1. double perovskite Sr2AlNbO6, Zn on the Al site (Zn_{Al}), 1 in 4: DFT (r2SCAN) (remark: doubtful) cell spin magnetic moment 1 μ_B
2. Nb16ZrV (space group C2/m, No. 12): DFT (r2SCAN) mean interatomic distance between vanadium and its 8 nearest neighbouring atoms 2.839 Å, mean interatomic distance between zirconium and its 8 nearest neighbouring atoms 2.896 Å
3. Mg2YAg (space group F-43m, No. 216): SevenNet-0 (machine-learned potential) (remark: without LO-TO splitting) ω_max(Γ) 209 cm^-1
4. HfTi2CrC4(010) (space group C2/m, No. 12), 7.7 Å film: DFT (r2SCAN) computed band gap 0.0 eV
5. MnFe4CoNi2 (space group P2/m), neutral Co-on-Fe antisite (next to 4 Fe, 4 Mn and 4 Ni), 32-atom cell, from the pure elements: DFT (r2SCAN) (remark: doubtful: it includes the strain energy of another functional's geometry) formation energy E_f -0.4 eV
6. BiSb5SeTe8 (space group Cm), sheet, 1 layer: PET-MAD-S 1.6+D3(BJ) (machine-learned potential) energy of cleavage 0.3 J m⁻²
7. LaYBi2(11-20) (space group R-3m, No. 166), 6.8 Å film: PET-OMat-S (machine-learned potential) E_surf 0.9 J m⁻²
8. BaMgSnAs2 (space group Cc, No. 9), K on the Ba site (K_{Ba}), 1 in 6: AM05 (remark: doubtful: it includes the strain energy of another functional's geometry) substitution energy E_sub 1.3 eV
9. ZrTiO4 (space group I41md, No. 109): hybrid DFT (HSE06) computed minimum direct band gap 4.159 eV [measured: ZrTiO4 (alloy, Pbcn): band gap = 3.65 eV (diffuse reflectance at room temperature)]
10. TiMo5PtAl (space group Pmm2, No. 25), neutral antisite Ti on the Al sublattice (Ti_{Al}), 32-atom cell, from the pure elements: hybrid DFT (HSE06) (remark: doubtful: it includes the strain energy of another functional's geometry) formation energy E_f 0.5 eV
11. PtB(10-10) (space group P-3m1, No. 164), 8.0 Å film: r²SCAN+SOC density of states N(E) averaged over approximately EF ± 0.2 eV 0.328 states/eV per atom
12. YAu5 (space group F-43m, No. 216), Ni on the Au site (Ni_{Au}) (6-fold site), 5% Ni: DFT (r2SCAN) lattice parameter along the a axis 7.714 Å, avg. dopant–NN distance (6 neighbors) 2.593 Å, relative change in volume per atom -1.714 %
13. Mg3Ru2PtSn3 (space group P-62m), (10-10) surface, 12.9 Å film: SevenNet-0 (machine-learned potential) E_surf 0.9 J m⁻²
14. TaW2Mo(010) (space group Immm, No. 71), 8.9 Å film: DFT (LDA) work function Φ 4.9 eV
15. MgSc6HfO12 (space group C2), neutral O vacancy (site 1 of 6), 40-atom cell, from the pure elements: SevenNet-l3i5 (machine-learned potential) formation energy E_f 6.1 eV
16. SiSn(001) (space group I213, No. 199), 10.7 Å film, hydrogen-capped: DFT (LDA) density of states N(E) averaged over approximately EF ± 0.2 eV 0.179 states/eV per atom, E_surf with the bulk solid and H2 molecules as reference states 0.032 J m⁻²